When In1 Mn2 Na1 S4 (space group I-42m, tetragonal) is calculated with r²SCAN+rVV10, the hole conductivity effective mass (directional harmonic mean) is 2.023 m₀ and the largest local magnetic moment (spin contribution) is 4.287 μB. We ran LAK on Ga4AlP5 (space group R3m) (+4.5% shear strain between [11-20] and [1-100]) and found that its calculated E_gap is 1.90 eV. We ran r²SCAN on titanium orthosilicate (space group P21/c, monoclinic) and found that its hole conductivity effective mass (directional harmonic mean) is 1.702 m₀. When Cu1 Zr1 (space group R-3m, rhombohedral) is calculated with revPBE, the calculated E_gap is 0.00 eV. We ran PBE on Br6 Ce1 La1 (space group P-6, hexagonal) (remark: doubtful: the gap is so narrow that the bands may be crossed or inverted) and found that its calculated E_gap is 0.09 eV. When Al2 Bi1 O6 Sc1 (space group R3, rhombohedral) is calculated with PET-OMat-S (machine-learned potential), the elastic stiffness coefficient c44 is 80.15 GPa, the polycrystalline Poisson's ratio ν (Hill average) is 0.263, the polycrystalline longitudinal elastic wave velocity v_l is 6.665 km s⁻¹, the S-wave velocity of the polycrystalline material is 3.780 km s⁻¹ and the θ_D from elastic constants is 567.8 K. When α-cuprous aluminum chloride is calculated with PBEsol+D3(BJ), the calculated E_gap is 2.59 eV. Measurements on it find an optical gap of 4.39 eV (powder, diffuse reflectance). We ran PBEsol on ordered Hf0.25Zr0.5Ti0.25O2 (space group C222, orthorhombic) and found that its V/N is 13.4 A^3/atom. When Au2 I1 O3 (space group R-3m, rhombohedral) is calculated with LDA (remark: doubtful), the DOS within ~0.4 eV of E_F is 0.744 states/eV per atom. When ordered Cd0.5Hg0.5S (space group P4/mmm, tetragonal) is calculated with PBE, the bulk modulus is 69 GPa. We ran GW (G₀W₀@PBE) on hafnium germanate (space group I-4m2, tetragonal) (under 6 GPa) and found that its calculated minimum direct band gap is 5.522 eV. When TlSe-type In0.5Ga0.5Se ((100) biaxial strain, ε = -4.5%) is calculated with LDA, the V/N is 22.6 A^3/atom. When ordered W0.5Mo0.5Te2 (space group P21/m, monoclinic) ((001) biaxial strain, ε = +2.4%) is calculated with rVV10, the longest Te bond length in the first coordination shell is 2.931 Å and the strain perpendicular to the (001) plane is -2.942 %. We ran PET-MAD-S 1.6 (machine-learned potential) on Ga2InN3 (space group P-3m1) and found that its formation enthalpy is -0.06 eV/atom. When ordered Ta0.5Nb0.5C (space group Imm2, orthorhombic) is calculated with PET-MAD-S 1.6 (machine-learned potential), the lowest optical-branch frequency at the BZ center (negative for an imaginary mode) is 133.3 cm-1. When Mn1 O6 Ti1 Zn2 (space group P4/mmm, tetragonal) (lattice fixed to that of Cd2TiMnO6) is calculated with PBE+U (remark: doubtful), the DOS within ~0.2 eV of E_F is 0.238 states/eV per atom and the DOS spin polarization near E_F is 22.61 %.